1. NbMoS2Se2 in P-6m2: r2SCAN+rVV10 theoretical energy band gap 0.00 eV
2. NbMoN2 in P-3m1, +3% uniaxial strain along [0001], other dimensions held: DFT (PBE) average DOS within approximately ±0.2 eV of the Fermi level 0.430 states/eV per atom, σ (uniaxial, tension positive) 21.18 GPa
3. MoW3Ta2N6 in Amm2, +4.5% strain along [010], no Poisson relaxation: DFT (PBE) average DOS within approximately ±0.4 eV of the Fermi level 0.498 states/eV per atom, σ (uniaxial, tension positive) 24.31 GPa
4. SbSeI in Pnma, +1% uniaxial strain along [100]: PBE+D3(BJ) average volume per atom 30.9 Å3/atom [expt.: unstrained SbSeI (Pnma): volume = 31.15 Å³/atom (diffraction)]